r2SCAN gives SrGa2 (P6/mmm) (+1.6% uniaxial strain along [1-100]) (remark: without LO-TO splitting) a highest zone-center phonon of 218 cm-1.
Experimentally, unstrained CeO2 (cubic fluorite, Fm-3m) has a highest zone-centre phonon of 464 cm⁻¹ (ceramic, 300 K, Raman scattering). PET-OMat-S (machine-learned potential) predicts that ceria (CeO2) (Fm-3m, #225) ([110] axis strained uniaxially by +1%) (remark: without LO-TO splitting) has a highest zone-center phonon of 418 cm-1.
PBE+D3(BJ) gives Li6PBi (P-6m2, #187) (remark: without LO-TO splitting) a highest zone-center phonon of 510 cm-1.
SevenNet-l3i5 (machine-learned potential) predicts that Co6Fe (Cmcm, #63) (remark: without LO-TO splitting) has a highest zone-center phonon of 374 cm-1.
MACE-MPA-0 (machine-learned potential) predicts that IrLaSr2O6 (R-3, #148) (remark: without LO-TO splitting) has a highest zone-center phonon of 675 cm-1.
Measurements on unstrained GaAgS2 (I-42d) find a highest zone-centre phonon of 368 cm⁻¹ (a transverse E mode). PET-OMat-S (machine-learned potential) gives chalcopyrite GaAgS2 (I-42d, #122) (under biaxial strain of +1% in the (001) plane) (remark: without LO-TO splitting) a highest zone-center phonon of 334 cm-1.
PET-OMat-S (machine-learned potential) predicts that Mn2SiO4 (Fd-3m, #227) (remark: not the ground state; without LO-TO splitting) has a highest zone-center phonon of 782 cm-1.
MACE-MPA-0+D3(BJ) (machine-learned potential) gives CuNbO3 (R3c) (remark: without LO-TO splitting) a highest zone-center phonon of 760 cm-1.
SevenNet-0 (machine-learned potential) gives Sr2SnPbO6 (I4/m) (remark: without LO-TO splitting) a highest zone-center phonon of 657 cm-1.
PBEsol gives CuPt-ordered AlGaAs2 (remark: without LO-TO splitting) a highest zone-center phonon of 358 cm-1.
PET-MAD-S 1.6 (machine-learned potential) predicts that ZrTi2Pb2Sn2 (Fmmm) (remark: without LO-TO splitting) has a highest zone-center phonon of 281 cm-1.
LDA predicts that a sheet of HfZrN2I2 (remark: without LO-TO splitting) has a highest zone-center phonon of 655 cm-1.
SevenNet-l3i5+D3(BJ) (machine-learned potential) predicts that Sn2BrI3 (P3m1) (remark: without LO-TO splitting) has a highest zone-center phonon of 145 cm-1.
PBEsol gives In2GeSiO7 (Cm, #8) (remark: without LO-TO splitting) a highest zone-center phonon of 1055 cm-1.
LDA gives NbN (Fm-3m, #225) (remark: without LO-TO splitting) a highest zone-center phonon of 422 cm-1.
As measured, unstrained C (diamond, Fd-3m) has a highest zone-centre phonon of 1331 cm⁻¹ (Raman). r2SCAN+D3(BJ)-ATM predicts that cubic diamond (C) (under biaxial strain of -1.5% in the (001) plane) (remark: without LO-TO splitting) has a highest zone-center phonon of 1368 cm-1.